Calculated properties

YCuOSe (P4/nmm), at 2.5 GPa
functional: r2SCAN meta-GGA
volume: 15.9 Å³/atom

BeTe (F-43m), +1.2% biaxial strain in the (110) plane
functional: r2SCAN+D3(BJ)
calculated smallest direct gap: 3.859 eV
experiment: unstrained BeTe (zinc blende, F-43m): smallest direct gap = 4.1 eV (300 K, optical reflection)

ZnHg2Be2S5 (I-4m2, No. 119), uniaxial strain ∥ [110]: -1.2%
functional: DFT (PBEsol)
remark: doubtful
mean electronic relative permittivity: 7.425
long-wavelength refractive index (mean over directions): 2.725

GaNaO2 (R3m, No. 160)
functional: HLE17
calculated band gap: 4.13 eV

BiAg3S4 (I-42m, No. 121), lattice parameters set to Ag3BiSe4 values
functional: r2SCAN meta-GGA
mean distance to the nearest neighbour: 2.616 Å
mean distance from the S site to its 4 nearest neighbours: 2.640 Å

In2Sc3N5 (R-3m, No. 166)
functional: HSE06 hybrid DFT
calculated band gap: 2.29 eV

ZnCd4STe4 (R3m, No. 160)
functional: Stillinger-Weber (force field)
remark: without LO-TO splitting
highest zone-center phonon: 337 cm-1

In2YLaO6 (Pmn21, No. 31)
functional: DFT (PBEsol)
longitudinal speed of sound in a polycrystal: 5.849 km/s
transverse speed of sound in a polycrystal: 2.931 km/s
elastic Debye temperature: 412.2 K

MgNaSb (P4/nmm, No. 129)
functional: r2SCAN+rVV10
volume: 27.0 Å³/atom
experiment: volume = 27.57 Å³/atom (diffraction)

Al2Ga2InAs5 (Imm2, No. 44)
functional: PET-OMAD-S (machine-learned potential)
elastic Debye temperature: 303.7 K

Ni4Nb4SiGe3 (I4mm, No. 107), +1.5% [110] uniaxial strain, lateral dimensions fixed
functional: SevenNet-0 (machine-learned potential)
remark: without LO-TO splitting
highest zone-center phonon: 357 cm-1

Al5Re (Amm2, No. 38)
functional: r2SCAN+rVV10
density of states within about 0.4 eV of the Fermi level: 0.197 states/eV per atom

Zr2Ta2GeSi (P4mm, No. 99), lattice parameters set to Ta2V2GeSi values
functional: HSE06 hybrid DFT
density of states within about 0.2 eV of the Fermi level: 0.468 states/eV per atom

LuLaO3 (Pmn21, No. 31)
functional: r2SCAN meta-GGA
mean electronic relative permittivity: 4.634
long-wavelength refractive index (mean over directions): 2.153

Ge5C3 (I-42m)
functional: DFT (PBEsol)
elastic Debye temperature: 580.6 K

NiRhWV (Pmmm, No. 47), lattice parameters set to VWRhPt values
functional: DFT-LDA
calculated band gap: 0.00 eV

BiLaRb2S4 (P2/m, No. 10)
functional: DFT-LDA
calculated band gap: 1.89 eV

Ta3Nb2Bi (Cmmm)
functional: mBEEF
volume: 18.4 Å³/atom

ScIn2YN4 (Pm, No. 6), lattice parameters set to YIn2GaN4 values
functional: PET-OMAD-S (machine-learned potential)
remark: without LO-TO splitting
highest zone-center phonon: 653 cm-1

Zn2HgCd3Te6 (P3m1, No. 156)
functional: PET-OMat-S (machine-learned potential)
formation energy: -0.40 eV/atom

BaMgPt2In (F222)
functional: HSE06 hybrid DFT
volume: 23.5 Å³/atom

Li2KSb (R-3m, No. 166)
functional: HSE06 hybrid DFT
calculated band gap: 1.17 eV

ZnBa2O2I2 (C2/m, No. 12), lattice parameters set to Sr2ZnO2I2 values
functional: HSE06+BSE
binding energy of the lowest direct exciton: 0.433 eV
refractive index at 589 nm with excitons: 2.289

RhVGe (F-43m, No. 216)
functional: LAK
remark: doubtful
hole mass (harmonic mean over directions): 1.120 m_e